First-principles data

Q: What does rSCAN give for the (110) surface of zinc-blende GaAs (F-43m) (4.1 Å film)?
A: The EA is 3.78 eV.
In the lab, the (110) surface of GaAs (F-43m) shows an electron affinity of 4.07 eV (single crystal, (110) face, photoelectric threshold minus gap).

Q: What does PBE+D3 give for CuAg₃I₄ (P4̄3m)?
A: The V/N is 33.2 Å³ per atom.

Task: estimate the PET-OMat-S (machine-learned potential) result for CrCuAsBr (R3m) (remark: without LO-TO splitting).
Answer: highest Γ-point phonon frequency 277 1/cm

Q: What does PBE give for a neutral Si vacancy in wurtzite SiGe (P63mc) (36-atom cell)?
A: The theoretical energy gap between occupied and unoccupied states is 0.000 eV.

Task: estimate the LDA result for a sheet of GeSb2Te4 (remark: doubtful).
Answer: ionization energy 5.27 eV

Task: estimate the HSE03 result for a (112̄0) slab of Al₃PAs₂ (P3m1) (5.9 Å film).
Answer: theoretical direct band gap 0.854 eV

Task: estimate the MACE-MPA-0 (machine-learned potential) result for PdSi (P2₁3).
Answer: V/N 14.2 Å³ per atom
Experimentally, PdSi (Pnma) has a volume of 14.51 Å³/atom (diffraction).

Q: What does SevenNet-0 (machine-learned potential) give for Ag₂S (Cmcm)?
A: The E_f is -0.06 eV per atom.
Experimentally, Ag2S (P21/c) has a formation enthalpy of -32 kJ/mol (298 K, thermochemical tables).

Task: estimate the RPBE result for PbGeCl4 (Pmn21).
Answer: V/N 36.5 Å³ per atom

Task: estimate the PBEsol result for CaCu5-type Cu₅La.
Answer: E_f -0.14 eV per atom
Measurements on Cu5La (P6/mmm) find a formation enthalpy of -75.7 kJ/mol (298 K).

Q: What does PBEsol give for Ni substituting for Fe in Fe2TeSO8F2 (C2) (1 in 4)?
A: The cell length a is 7.524 Å, the b-axis length is 7.262 Å, the cell length c is 7.510 Å, the average distance from the dopant site to its 6 nearest neighbors is 1.925 Å and the atomic volume change ΔΩ/Ω0 is -1.399 %.

Task: estimate the PET-OMat-S (machine-learned potential) result for Ta₆NbHfSi₈ (Amm2).
Answer: V/N 16.3 Å³ per atom